Simulation summary

| crystal | space group | case | method | remark | result | experiment |
|---|---|---|---|---|---|---|
| Cl2 Mo2 O5 | P-1 | - | DFT-HSE06 | - | calculated minimum vertical gap between the valence and conduction bands 2.88 eV | - |
| lithium bismuth chromium oxide LiBiCr2O8 | I-4 | (112) surface plane | r2SCAN+rVV10 | - | E_vac − E_VBM (semilocal DFT) 7.72 eV; χ (semilocal DFT) 5.75 eV | - |
| Chevrel MgMo6S8 | - | - | DFT-r2SCAN | - | mean atomic volume 18.2 A^3/atom | - |
| calcium scandium magnesium silicide CaScMg2Si2 | Pmn21 | (120) surface plane | RPBE | - | H adsorption energy (RPBE) -0.62 eV | - |
| Cd defect in Ga17In19N36 (layer thickness 20 nm) | - | - | HSE06 multiphonon and radiative capture coefficients in Shockley-Read-Hall statistics | - | log₁₀ of the Shockley-Read-Hall (SRH) carrier lifetime -4.58 s | - |
| calcium yttrium fluoride Ca2YF7 | C2 | - | r2SCAN+rVV10 | - | mean atomic volume 12.1 A^3/atom | - |
| lithium cadmium chloride Li2CdCl4 | Imma | - | DD-RSH-CAM with spin-orbit coupling | - | calculated energy by which the lowest direct gap exceeds the band gap with the DD-RSH-CAM functional 0.00 eV | - |
| defect chalcopyrite zinc aluminum selenide | - | - | r2SCAN+rVV10 | - | mean atomic volume 23.8 A^3/atom | volume 23.58 Å³/atom (diffraction) |
| Li2 N1 O2 P1 | Aem2 | - | DFT-r2SCAN | - | mean atomic volume 9.8 A^3/atom | - |
| Ag2 Br1 Cl1 | R-3m | - | derived from our DFT code (HSE06), and from the study of doping limits (r2SCAN+rVV10, against HSE06's band edges) | - | separation of the n-type and p-type Fermi-level pinning energies 1.07 eV | - |
| Hg-Cd compound Hg3Cd | P63/m | - | DFT-r2SCAN | - | magnetic moment per atom 0.00 μB/atom | - |
| lithium cerium nitride Li2CeN2 | P-3m1 | - | r2SCAN+rVV10 | - | density 5.06 g/cm^3; E_hull (compound itself excluded from the hull) -121 meV/atom; cohesive energy (E_coh) 4.59 eV atom⁻¹ | - |
| barium bismuth oxide Ba2Bi2O5 | Pbam | - | r2SCAN+rVV10 | - | ΔH_f -2.14 eV atom⁻¹ | - |
| (001) As1 Ge2 Th2 surface | I4/mmm | another cut | r2SCAN+rVV10 | - | E_surf 0.99 J m⁻² | - |
| NpOI | P4/nmm | - | DFT-r2SCAN | - | cohesive energy (E_coh) 5.55 eV atom⁻¹ | - |
| MgGa2Se4 (magnesium gallium selenide) | P-42m | - | HSE06+D3 | - | calculated band gap 2.38 eV | MgGa2Se4 (defect chalcopyrite-like, tetragonal, I-4): band gap 2.96 eV (powder, 300 K, UV-Vis-NIR diffuse reflectance) |
| glaserite-type K3ScV2O8 | - | - | DFT-r2SCAN | - | mean atomic volume 15.2 A^3/atom | volume 15.36 Å³/atom (293 K, diffraction) |
| Pd/Pt(111) at +0.5% strain, 240 °C | - | - | Our DFT code (PBE) | - | lowest ΔE for place exchange with the second layer -0.05 eV; ΔE_ads(CO) -1.81 eV; M–CO stretching frequency of atop CO 465 1/cm; C–O stretching frequency of atop CO 2058 1/cm | - |
| O5 P1 Sb1 | C2/c | - | DFT-HSE06 | - | calculated band gap 4.84 eV | - |
| Ge-doped Al35Ga12B1N48 under −2% strain | - | - | VASP (PBEsol, Makov-Payne) | - | (+/−) level depth -0.0875 eV; effective correlation energy U_eff 0.279 eV; defect photoionization energy 1.25 eV | - |
| CuCrO4 (cupric chromate) | Cmcm | - | r2SCAN+U | - | largest local moment 0.68 Bohr magnetons; magnetization 0.00 T; min(E_non-FM) − E_FM -6 meV per magnetic atom | - |
| MoS2:Nb ([Nb] = 10^20.7 cm⁻³, growth temperature 1100 °C, anion share 1) | - | - | VASP (PBEsol with hybrid band edges) | in holes, at the solubility limit | common logarithm of the doping limit per cubic centimetre 19.96 | - |
| ThCo2P2 | I4/mmm | - | DFT-r2SCAN | - | largest local moment 1.03 Bohr magnetons; magnetization 0.00 T; magnitude of the spin polarisation P at the Fermi energy 0.0 %; min(E_non-FM) − E_FM -13 meV per magnetic atom | - |
| magnesium tungsten oxide MgWO3 | P-1 | - | DFT-r2SCAN | - | mean atomic volume 10.7 A^3/atom | - |